Calculated properties

When unstrained AgAlSe2 (chalcopyrite, I-42d) is measured, the density is 5.07 g/cm³ (X-ray). At the DFT-r2SCAN level, silver aluminum diselenide (P3m1) (-0.5% biaxial strain in the (0001) plane) shows a lattice constant a of 3.701 Å, a lattice constant c of 7.152 Å, a mass density of 5.729 g/cc, a ⟨d_NN⟩ of 2.543 Å, a minimum first-shell coordination distance d_min of Ag of 2.537 Å and a maximum first-shell Ag–neighbour separation r_max of 2.792 Å.
At the PBEsol+DMFT level, Al4NiPb (P4/mmm) shows a largest lasting magnetic moment of any d shell in the paramagnetic regime of 0.014 μB, a largest equal-time local magnetic moment of any d shell of 0.955 μB and a quasiparticle mass enhancement of 1.032.
When unstrained PbO (P4/nmm) is measured, the smallest direct gap is 2.84 eV (300 K, optical absorption). According to HSE12, β-lead monoxide (-1% biaxial strain in the (100) plane) has a calculated min. direct gap of 3.554 eV.
At the DFT (LDA) level, BiIn3Se6 (Pm) shows a mean atomic volume of 24.9 A^3/atom.
According to PET-OMat-S (machine-learned potential), MgRh2V (P4/mmm) (remark: without LO-TO splitting) has a highest phonon wavenumber at q = 0 (without LO–TO splitting) of 295 cm⁻¹.
At the LMBJ level, Cd3BiClI2 (Pm) shows a calculated E_gap of 0.96 eV.
At the DFT-r2SCAN level, AlGeRe6 (Pm-3) shows a heat of formation of 0.24 eV/atom.
Experiment gives TiO2 (I41/amd) a volume of 11.36 Å³/atom (diffraction). At the GFN1-xTB (tight binding) level, anatase titania shows a mean atomic volume of 10.2 A^3/atom.